Computed values

crystal, symmetry, system, theory, remark, result, lab value
HgSTeZn, "I2₁2₁2₁, #24", -, DFT (PBEsol), doubtful: the gap is so narrow that the bands may be inverted, electron effective mass 0.03 m0, -
InGaAlN3, P3m1, -, DFT (PBEsol), -, bulk modulus 168 GPa, -
BaCdLa₂, "P4mm, #99", -, WC, doubtful, Fermi-surface average of v_F 3.105 10⁵ m/s, -
Ag₂PdY₃, "P4/mmm, #123", pressurized to 0.5 GPa, DFT (r2SCAN), -, unit-cell edge length a 3.558 Å; cell length c 10.83 Å; density 7.132 g/cm^3; mean nearest-neighbour distance 3.078 Å; minimum distance from Y to its nearest neighbors 3.041 Å; longest Y bond length in the first coordination shell 3.708 Å, -
Au₂CdSc, "Fm3̄m, #225", keeping the CeAu₂Cd lattice, r2SCAN+SOC, -, electronic density of states near the Fermi level (within about 0.2 eV) 0.553 states/eV per atom, -
Zr2MoPd, P4/mmm, -, MS2, doubtful: it includes the strain energy of another functional's geometry, formation energy -0.4 eV atom⁻¹, -
r-BN, "R3m, #160", -1.5% (0001) biaxial strain, GFN1-xTB (tight binding), -, volume 9 Å³/atom, unstrained BN (F-43m): volume 5.91 Å³/atom (diffraction)
GeHgRb₂Se₄, "I4̄2m, #121", -1.5% (100) biaxial strain, DFT (r2SCAN), -, volume 30 Å³/atom, -